Calculated properties

Formula	Symmetry	Case	Functional	Calculated VBM–CBM gap [eV]	expt.
ScTi2Zn6	P6/mmm	(10-10) surface, 6.4 Å film	PBEsol	0.0	-
Zr2NbCN2	I4/mmm	-	HSE06	0.0	-
Ni3GeTe2	P63/mmc	sheet, 2 layers	HSE06+D3(BJ)	0.0	-
In2PAs	Pmn2_1	-	HSE06	0.7	-
TeO3	C2/m	2D slab, 3 layers	HSE06+D3	4.3	bulk TeO3 (VF3-type rhombohedral (phase I, beta-TeO3), R-3c): band gap 3.25 eV (powder)
Cs2Ga2As2O (110)	C2/m	3.8 Å film	r2SCAN	1.7	-
TeP2O6F2	P-3	-	N12-SX	5.4	-
BaIrAlO6	P312	(11-20) surface, 7.6 Å film	HSEsol	1.0	-